Simulation summary

With RPBE, we obtain for RuAl2 (I4/mmm) a length of lattice vector a of 3.168 angstrom and a c of 8.524 angstrom.
With PBEsol, we obtain for polar orthorhombic (Pca21) HfO2 with Ca on 3.12% of the cation sites and compensating vacancies on 1.56% of the O sites ((111)-oriented film at -2% biaxial strain, single Hf31CaO63 special quasirandom structure) (remark: not checked against measurements) a unit-cell dimension a of 5.187 angstrom, a lattice parameter b of 4.989 angstrom and a lattice parameter c of 5.031 angstrom.
With PBEsol, we obtain for Be-doped rock-salt MgO (5 Be replacing Mg in 16 formula units) (one SQS supercell relaxed to zero stress, P1 symmetry, pseudocubic a ≤ b ≤ c) (remark: not checked against measurements) a length of lattice vector a of 4.019 angstrom, a b of 4.200 angstrom, a c of 4.311 angstrom, a volume per formula unit of 18.18 Å^3 and a maximum absolute deviation of the lattice angles α, β, γ from 90° of 1.8 degrees.
Calculations on the (21-30) 180° domain wall in wurtzite Al0.417Ga0.583N (IDB* wall with one kink per 2.5 unit cells, moving by kink propagation, one random alloy configuration with 216 sites) with r2SCAN+rVV10 yield an a (single domain) of 3.144 angstrom and a unit-cell parameter c in the single-domain state of 5.099 angstrom.
With r2SCAN, we obtain for Mg and Zr co-doped wurtzite AlN (16.7% and 16.7% of cation sites, respectively) ((0001)-oriented film at -2% biaxial strain, single Al32Mg8Zr8N48 special quasirandom structure) (remark: not checked against measurements) a unit-cell dimension a of 3.182 angstrom and a lattice parameter c of 5.147 angstrom.
With PBEsol, we obtain for the perovskite phase of BaTiO3 (film orientation (110), biaxial strain +2%, space group Cm (No. 8), pseudocubic frame with a ≤ b) (remark: not checked against measurements) a length of lattice vector a of 4.011 angstrom, a b of 4.012 angstrom, a c of 4.070 angstrom, a volume per formula unit of 65.47 Å^3, an average bond angle at anions shared by neighboring octahedra of 170.5 degrees and a maximum absolute deviation of the lattice angles α, β, γ from 90° of 1.7 degrees.
Calculations on polar orthorhombic (Pca21) Hf0.5Zr0.5O2 with Sm on 12.5% of the cation sites and compensating vacancies on 3.12% of the O sites (stress-free, one quasi-random Hf14Zr14Sm4O62 cell) with HSE06 (remark: not checked against measurements; the polar phase is strongly distorted) yield a unit-cell dimension a of 5.242 angstrom, a lattice parameter b of 5.113 angstrom and a lattice parameter c of 5.151 angstrom.
Calculations on TiO2 (rutile) ((001) film with in-plane lattice parameters fixed to those of WO2, I-4 symmetry, ideal rutile axes ordered a ≤ b) with r2SCAN+rVV10 (remark: not checked against measurements) yield a length of lattice vector a of 4.887 angstrom, a b of 4.887 angstrom, a c of 2.876 angstrom and a volume per formula unit of 34.35 Å^3.
With HSE06, we obtain for Sr and Ti co-doped wurtzite GaN (8.33% and 8.33% of cation sites, respectively) (fully relaxed, single Ga40Sr4Ti4N48 SQS) (remark: not checked against measurements) a unit-cell dimension a of 3.260 angstrom and a lattice parameter c of 5.241 angstrom.
Experimentally, HfO2 (P21/c) has a = 5.116, b = 5.172, c = 5.295 Å (on the paper's own axes). With r2SCAN, we obtain for monoclinic HfO2 (P21/c) a length of lattice vector a of 5.090 angstrom, a b of 5.158 angstrom, a c of 5.266 angstrom and a lattice parameter β of 99.473 degrees.
Calculations on polar orthorhombic (Pca21) HfO2 with Ni on 3.12% of the cation sites and compensating vacancies on 1.56% of the O sites (fully relaxed, single Hf31NiO63 SQS) with r2SCAN (remark: not checked against measurements) yield a unit-cell dimension a of 5.244 angstrom, a lattice parameter b of 5.027 angstrom and a lattice parameter c of 5.070 angstrom.
With r2SCAN, we obtain for layered hexagonal phase of Al0.75Sc0.25N with a lutetium cation fraction of 12.5%, constrained to stay flat (fully relaxed, single Al30Sc12Lu6N48 SQS) (remark: not checked against measurements) a unit-cell dimension a of 3.474 angstrom and a lattice parameter c of 4.354 angstrom.
Calculations on w-Al0.67Sc0.33N:Y with Y at 16.7% of cation sites ((0001)-oriented film at +2% biaxial strain, single Al24Sc16Y8N48 special quasirandom structure) with r2SCAN+rVV10 (remark: not checked against measurements) yield a unit-cell dimension a of 3.472 angstrom and a lattice parameter c of 4.848 angstrom.
Calculations on anatase-phase TiO2 with 1 Ti replaced by Y and 1 O replaced by F in a cell of 8 formula units (lowest-energy configuration found, zero stress, space group Cm, ideal anatase axes with a ≤ b) with r2SCAN+rVV10 (remark: not checked against measurements; functionals give different space groups) yield a length of lattice vector a of 3.776 angstrom, a b of 3.820 angstrom, a c of 10.030 angstrom, a volume per formula unit of 36.17 Å^3 and a maximum absolute deviation of the lattice angles α, β, γ from 90° of 0.5 degrees.
With LDA, we obtain for vacancy-compensated Ga-doped zinc-blende Zn0.67Mg0.33O (Ga on 12.5% and vacancies on 6.25% of cation sites) (fully relaxed, single Zn23Mg16Ga6O48 SQS) (remark: not checked against measurements) a unit-cell dimension a of 4.497 angstrom.
Calculations on (Al, Sb) co-doped rutile TiO2 with 1 Al and 1 Sb on Ti sites in 16 formula units (lowest arrangement found, stress-free, space group Fmm2, the ideal rutile cell's axes a ≤ b) with r2SCAN+rVV10 (remark: not checked against measurements) yield a length of lattice vector a of 4.579 angstrom, a b of 4.579 angstrom, a c of 2.954 angstrom, a volume per formula unit of 30.97 Å^3 and a maximum absolute deviation of the lattice angles α, β, γ from 90° of 0.1 degrees.
In the lab, Ti2PbC (P63/mmc) shows a = 3.201, c = 13.78 Å (powder). Calculations on Ti2PbC (P63/mmc) with r2SCAN yield a length of lattice vector a of 3.2154 angstrom and a c of 13.9175 angstrom.
Calculations on the Ruddlesden-Popper form of Ca2HfO4 (Pbca, epitaxial (001) film, biaxial strain 0%, axes a ≤ b referred to the ideal Ruddlesden-Popper cell) with PBEsol (remark: not checked against measurements) yield a length of lattice vector a of 4.019 angstrom, a b of 4.019 angstrom, a c of 11.781 angstrom, a volume per formula unit of 95.12 Å^3 and an average bond angle at anions shared by neighboring octahedra of 147.7 degrees.
With r2SCAN, we obtain for wurtzite Al0.75Sc0.25N carrying Be on the cation sublattice at 8.33% site occupancy and O on the anion sublattice at 8.33% site occupancy (fully relaxed, single Al32Sc12Be4N44O4 SQS) (remark: not checked against measurements) a unit-cell dimension a of 3.221 angstrom and a lattice parameter c of 4.964 angstrom.
Calculations on the anatase modification of TiO2 ((100) film at +0.5% biaxial strain, space group Imma, the ideal anatase cell's axes) with LDA (remark: not checked against measurements) yield a length of lattice vector a of 3.727 angstrom, a b of 3.761 angstrom, a c of 9.509 angstrom and a volume per formula unit of 33.32 Å^3.
Calculations on w-ZnO:Cd with Cd at 16.7% of cation sites (fully relaxed, single Zn40Cd8O48 SQS) with r2SCAN+rVV10 (remark: not checked against measurements) yield a unit-cell dimension a of 3.288 angstrom and a lattice parameter c of 5.269 angstrom.
With r2SCAN, we obtain for wurtzite AlN with Ca on 8.33% of the cation sites and Hf on 8.33% of the cation sites ((0001) film at -2% biaxial strain, one quasi-random Al40Ca4Hf4N48 cell) (remark: not checked against measurements) a unit-cell dimension a of 3.143 angstrom and a lattice parameter c of 5.130 angstrom.
With r2SCAN, we obtain for Nb4NiSi (P4/mcc) a length of lattice vector a of 6.219 angstrom and a c of 4.947 angstrom.
With r2SCAN, we obtain for YRuB2 (Pnma) (lattice parameters b < a < c) a length of lattice vector a of 5.900 angstrom, a b of 5.307 angstrom and a c of 6.354 angstrom.